| Crystal | Space group | Case | lab value | Functional | Remark | Result |
|---|---|---|---|---|---|---|
| NiAs-type PtSb | - | - | volume 20.10 Å³/atom (diffraction) | DFT-PBE | - | volume 21.4 Å³/atom |
| ordered Al0.25Ga0.75P | P-43m | keeping the AlIn3P4 lattice | - | DFT (r2SCAN) | - | electron effective mass 0.08 m_e |
| Cd3 Ta1 | Pm-3m | under biaxial strain of +1% in the (001) plane, other dimensions fixed | - | DFT-PBEsol | - | density of states within about 0.2 eV of the Fermi level 0.362 states/eV per atom; mean Fermi velocity 5.338 10⁵ m/s; energy relative to the unstrained cell 2.669 meV/atom; mean in-plane stress, positive in tension 2.495 GPa |
| Ag3 K1 Li4 S4 | P-43m | - | - | DFT-PBEsol | without LO-TO splitting | highest zone-center phonon 378 cm-1 |
| Mg1 Mn1 N3 Zn1 | Cc | antiferromagnetic order between adjacent (001) planes | - | optB88-vdW | doubtful: it includes the strain energy of another functional's geometry | energy relative to the ferromagnetic start 19.02 meV per Mn atom |
| zinc-blende CdSe | F-43m | +1% (001) biaxial strain | - | DFT-PBEsol | - | lowest optical phonon at the zone centre (negative if imaginary) 163.3 cm⁻¹ |
| InAl3As4 | P-43m | +2.25% uniaxial strain along [001], other dimensions held | - | PET-OMAD-S (machine-learned potential) | - | energy relative to the unstrained cell 3.430 meV/atom; uniaxial stress, positive in tension 2.022 GPa |
| antiperovskite Fe3PdN | - | under biaxial strain of +2.4% in the (001) plane, other dimensions fixed | - | DFT-PBE | - | mean distance to the nearest neighbour 2.114 Å; shortest distance from N to its first shell of neighbours 1.929 Å; longest distance from N to its first shell of neighbours 1.975 Å |
| tetrataenite (NiFe) | - | -1.5% [001] uniaxial strain | - | EAM (force field) | - | energy relative to the unstrained cell 0.729 meV/atom; uniaxial stress, positive in tension -1.427 GPa |
| K1 La1 O6 Ti2 | P4/mmm | - | - | DFT (LDA) | - | calculated band gap 1.70 eV |
| cubic Laves phase ZrV2 | - | +1.2% (001) biaxial strain | unstrained ZrV2 (Fd-3m): density 6.4 g/cm³ | DFT (r2SCAN) | - | density 6.493 g/cm³; mean distance to the nearest neighbour 2.719 Å; shortest distance from Zr to its first shell of neighbours 2.994 Å; longest distance from Zr to its first shell of neighbours 3.178 Å; strain normal to the (001) plane -2.099 % |
| Mg1 O1 | - | -2.4% [111] uniaxial strain | - | DFT (LDA) | - | energy relative to the unstrained cell 6.062 meV/atom; uniaxial stress, positive in tension -8.577 GPa |
| Hf1 O6 Sn1 Sr2 | P4/mmm | - | - | DFT-PBEsol | doubtful | hole mass (harmonic mean over directions) 1.125 m_e |
| monoclinic HfO2 | - | -0.5% (010) biaxial strain | - | DFT-PBE | doubtful | hole mass (harmonic mean over directions) 2.659 m_e |
| Mo2Rh2Cu | I4mm | - | - | SevenNet-0 (machine-learned potential) | - | formation energy -0.13 eV/atom |
| Bi1 Cu1 O1 Se1 | P4/nmm | +1.6% [100] uniaxial strain | - | DFT-PBE | - | volume 17.8 Å³/atom |
| Pt1 S4 Zr1 | - | isolated sheet, keeping the HfZrS4 lattice | - | DFT-PBEsol | - | electron affinity 5.01 eV |
| Pd1 Se2 | Pa-3 | -1% [111] uniaxial strain | unstrained Pd1 Se2 (distorted pyrite-type orthorhombic, Pbca): density 6.77 g/cm³ | DFT-PBEsol | - | lattice constant a 6.148 Å; density 7.558 g/cm³; mean distance to the nearest neighbour 2.491 Å; shortest distance from Pd to its first shell of neighbours 2.561 Å; longest distance from Pd to its first shell of neighbours 2.578 Å; mean transverse strain 0.369 % |
| WMoO6 | P21/m | - | - | DFT-PBE | - | shortest distance from O to its first shell of neighbours 1.725 Å; longest distance from O to its first shell of neighbours 1.913 Å |
| ordered Ba0.5Sr0.5TiO3 | Cm | strained +3.6% in shear between [100] and [010] | - | DFT-PBE | doubtful | hole mass (harmonic mean over directions) 1.264 m_e |
| Al1 N1 | - | -2.25% [11-20] uniaxial strain | unstrained Al1 N1 (P63mc): volume 10.43 Å³/atom (diffraction) | DFT-PBEsol | - | volume 10.4 Å³/atom |
| Ba3SrNb2O9 | P63/mmc | at 2 GPa | - | DFT-PBE | - | hole mass (harmonic mean over directions) 2.366 m_e |
| As1 Cr1 Mn1 P1 | P3m1 | - | - | DFT-PBE | - | density of states within about 0.2 eV of the Fermi level 0.772 states/eV per atom; mean Fermi velocity 3.034 10⁵ m/s; spin polarisation near the Fermi level 6.35 %; largest spin moment on one atom 2.058 μB |
| Se3 W1 | P4/ncc | -0.5% (001) biaxial strain | - | r2SCAN+rVV10 | - | electron effective mass 0.34 m_e |
| Bi1 In3 Ni8 | P-6m2 | - | - | DFT (r2SCAN) | - | density of states within about 0.4 eV of the Fermi level 0.711 states/eV per atom |
| Ag3 I4 Na1 | P-43m | under biaxial strain of +1.5% in the (001) plane, other dimensions fixed | - | DFT-PBEsol | - | mean distance to the nearest neighbour 2.862 Å; shortest distance from Na to its first shell of neighbours 3.055 Å; longest distance from Na to its first shell of neighbours 3.055 Å |
| ordered TiSi0.75Ge0.25 | Cmmm | strained +3.6% in shear between [010] and [001] | - | DFT-PBEsol | - | density of states within about 0.2 eV of the Fermi level 0.548 states/eV per atom; energy relative to the unstrained cell -0.077 meV/atom; shear stress 0.058 GPa |
| Zn6WO8 | Fm-3m | at 4 GPa | - | HSE03 | - | calculated band gap 0.00 eV |
| I2 S1 Sb2 Se1 | P2_1/m | -2.4% [001] uniaxial strain | - | PBE+D3(BJ) | - | energy relative to the unstrained cell 1.452 meV/atom; uniaxial stress, positive in tension -0.653 GPa |
| ordered Cd0.75Zn0.25S0.25Se0.75 | Cm | +2% (001) biaxial strain | - | PET-OMAD-S (machine-learned potential) | - | energy relative to the unstrained cell 4.318 meV/atom; mean in-plane stress, positive in tension 1.336 GPa |
| Lu1 Nb1 Se4 | - | isolated sheet, +1.5% in-plane uniaxial strain perpendicular to the shortest lattice vector, other dimensions fixed | - | PET-OMat-S (machine-learned potential) | - | energy relative to the unstrained cell 1.506 meV/atom; uniaxial stress, positive in tension 0.770 N/m |
| PtP2SnSe6 | C2 | -1% uniaxial strain along [001] | - | r2SCAN+rVV10 | - | electron effective mass 0.55 m_e |